r2SCAN run on perovskite SrIrO3 (001) (space group Pnma), 8.3 Å film finished: average DOS within approximately ±0.2 eV of the Fermi level = 0.558 states/eV per atom
HSEsol run on orthorhombic Co5GaBC (space group Imm2) (remark: doubtful: it relaxed to a cell whose proportions differ from the given one's by over 8%) finished: atomic volume = 9.8 Å³/atom
PBEsol run on orthorhombic MgGeN2 (space group Pna21), Cd_Mg, 25% Cd finished: computed max. energy gap near EF = 2.029 eV, computed energy gap between occupied and unoccupied states = 2.029 eV; vs observed: MgGeN2 (Pna21): band gap 4.28 eV (film, optical transmittance)
PBEsol run on K2RbTlCd2Si2S8 (space group P222) finished: direction-averaged hole mass mh (harmonic mean) = 1.817 m₀, highest zone-center phonon frequency of the computed cell = 496.1 1/cm
r2SCAN run on Sr2ScO3Cl (space group P4/nmm), neutral Cu interstitial, 28-atom cell finished: maximum displacement of a host atom from its unrelaxed position = 0.281 Å
N12 run on V3Ni (space group Pm-3n), Zr substituting for V, 1 in 24 finished: average DOS within approximately ±0.4 eV of the Fermi level = 1.338 states/eV per atom
PET-OMat-S (machine-learned potential) run on monoclinic Co16Ni2P9 (space group Cm), middle pair (remark: doubtful) finished: energy change ΔE on forming the pair from isolated defects = 0.006 eV
LDA run on monoclinic AuCu4Si (space group C2/m), neutral Cu_Au, 24-atom cell, from the pure elements (remark: doubtful: it includes the strain energy of another functional's geometry) finished: energy of formation = 0.57 eV